DFT results

Sc5In2GaN8 (Cm) (+0.75% uniaxial strain along [100]) was studied in PET-OMAD-S+D3(BJ) (machine-learned potential), where its total energy per atom referenced to zero strain equals 0.673 meV atom⁻¹ and its uniaxial stress (+ tensile, − compressive) equals 2.613 GPa.
rhombohedral GaBP2 (R3m) (biaxially strained by -3% in the (0001) plane) was studied in PET-OMat-S+D3(BJ) (machine-learned potential), where its volume per atom equals 15 Å^3/atom.
Within DFT (PBE), orthorhombic Ba3LaPb2 (Immm) (remark: without LO-TO splitting) is found to have a highest phonon wavenumber at q = 0 (without LO–TO splitting) of 100 cm⁻¹.
TiO2(B) (C2/m) was studied in HSE03, where its calculated minimum direct band gap equals 4.246 eV. Experimentally, TiO2 (anatase, I41/amd) has a smallest direct gap of 3.98 eV (experiment quoted from earlier work).
orthorhombic CsCu2Cl3 (Cmcm) was studied in DFT (PBEsol), where its volume per atom equals 25 Å^3/atom. In the lab, CsCu2Cl3 (Cmcm) shows a volume of 26.32 Å³/atom (diffraction).
Within DFT (PBEsol), trigonal TaSiC2 (P3m1) ((0001) biaxial strain, ε∥ = +2.4%, ε⊥ = 0) is found to have a DOS within ~0.4 eV of EF of 0.285 states/eV per atom, a total energy per atom referenced to zero strain of 20.55 meV atom⁻¹ and a mean in-plane stress σ∥ (positive = tensile) of 10.85 GPa.
Within DFT (PBE), H2PbMoO6 (R-3) (remark: doubtful) is found to have a hole effective mass mh* harmonically averaged over directions of 1.936 m0.
Within HSE06@PBE, InAlN2 (R-3m) (+0.5% biaxial strain in the (0001) plane) is found to have a calculated electronic band gap of 2.9 eV. Measurements on Al0.5In0.5N (alloy, wurtzite, P63mc) find an optical gap of 2.56 eV (film, sputtered on sapphire, degenerate n-type 10^20-10^21 cm-3, Burstein-Moss shifted).
cubic Ca2AuN (Fm-3m) (at 5 gigapascals) was studied in r2SCAN meta-GGA, where its lattice parameter along the a axis equals 6.578 Å, its ρ equals 6.793 g/cm^3, its mean NN distance equals 2.849 Å, its shortest Ca–neighbor distance in the first coordination shell equals 2.849 Å, its maximum first-shell Ca–neighbour separation r_max equals 2.849 Å and its change in cell volume equals -6.006 %.
B2 TiAu (Pm-3m) was studied in EAM (force field), where its volume per atom equals 18 Å^3/atom. As measured, it has a volume of 17.23 Å³/atom (diffraction).
tetragonal Ag3PTe4 (I-42m) was studied in DFT (PBEsol), where its volume per atom equals 29 Å^3/atom.
Within SCAN, a free-standing 2D crystal of Pt3TeSSe4 (uniaxial strain of +0.8% parallel to the shortest primitive vector) (remark: doubtful) is found to have an ionization potential (IP) of 5.9 eV.
Within SCAN, cubic In2Pb (Fm-3m) is found to have a mean magnitude of the group velocity on the Fermi surface of 8.161 10⁵ m/s.
Within DFT (PBEsol), a sheet of BiSb3Se3Te3 is found to have an ionization potential (IP) of 5.1 eV.
Na3ClI2 (P-3m1) was studied in DFT (PBE), where its stiffness matrix element C13 equals 11.87 GPa, its stiffness matrix element C33 equals 28.21 GPa and its stiffness matrix element C44 equals 10.91 GPa.
tetragonal ordered Sc0.8In0.2N (I4/m) (biaxially strained by +2% in the (001) plane) was studied in PET-OMat-S+D3(BJ) (machine-learned potential), where its volume per atom equals 12 Å^3/atom.